Calculated properties

## CuAu-ordered CuInS2 [P-4m2, No. 115], [110] axis strained uniaxially by -1%
rMS-RPBEl results
total energy per atom referenced to zero strain: -0.016 meV/atom
uniaxial tensile stress (negative in compression): -0.432 GPa

## Cu2MoCl6 [R3, No. 146]
vdW-DF2 results
computed VBM–CBM gap: 0.00 eV

## HfSnMgN [Cmcm, No. 63]
PET-OMat-S (machine-learned potential) results
remark: doubtful: it includes the strain energy of another functional's geometry
ΔE_f: -0.14 eV atom⁻¹

## Au12In3Sn [P4/mmm, No. 123]
DFT (LDA) results
electronic density of states near the Fermi level (within about 0.4 eV): 0.339 states/eV per atom

## C18H10Cl2O2S2 [P-1, No. 2], [100] axis strained uniaxially by +1.5%
HSE06+D3 results
computed min. direct gap: 2.107 eV
total energy per atom referenced to zero strain: -0.024 meV/atom
uniaxial tensile stress (negative in compression): 0.091 GPa
experiment: unstrained C18H10Cl2O2S2 (P-1): optical gap = 2.08 eV (295 K, optical spectroscopy)

## Mn2CoAuSb2 [P-4m2, No. 115]
PBEsol+SOC results
electronic density of states near the Fermi level (within about 0.2 eV): 0.305 states/eV per atom
maximum atom-resolved spin moment: 3.644 Bohr magnetons
largest absolute orbital contribution to an atom's magnetic moment: 0.026 Bohr magnetons

## Mg2MnCdSeTe3 [Pm, No. 6]
DFT-PBEsol results
remark: not the ground state
ΔE_f: -0.54 eV atom⁻¹

## Na2MgTiS4 [I-42m, No. 121]
PET-MAD-S 1.6+D3(BJ) (machine-learned potential) results
VRH shear modulus G: 11.63 GPa
E_Hill: 31.47 GPa
C11: 52.45 GPa
C12: 24.55 GPa
C13: 14.08 GPa
C33: 126.2 GPa

## FeIrO4 [I41md, No. 109]
vdW-DF results
remark: doubtful: it includes the strain energy of another functional's geometry
ΔE_f: -1.17 eV atom⁻¹

## LuN2 [Fm-3m, No. 225]
DFT (LDA) results
computed VBM–CBM gap: 0.00 eV

## Fe2Ru4InGa [P4/mmm, No. 123]
DFT-PBEsol results
ΔE_f: 0.05 eV atom⁻¹

## Sc2CrCo9 [P4/mmm]
AM05 results
remark: doubtful
magnetic moment per atom: 0.58 μB/atom

## Zn2LaBiO6 [R-3], +3.6% shear strain between [11-20] and [1-100]
N12 results
computed VBM–CBM gap: 2.02 eV

## Hf5FeZn4 [P4/mmm]
DFT (LDA) results
compression modulus: 145 GPa

## SnNbPt2Se8 [P2/m]
r2SCAN+rVV10 results
V/N: 23.5 A^3/atom

## BaSiF6 [Fm-3m, No. 225]
PET-MAD-S 1.6 (machine-learned potential) results
V/N: 19.7 A^3/atom
experiment: BaSiF6 (R-3m): volume = 13.08 Å³/atom (diffraction)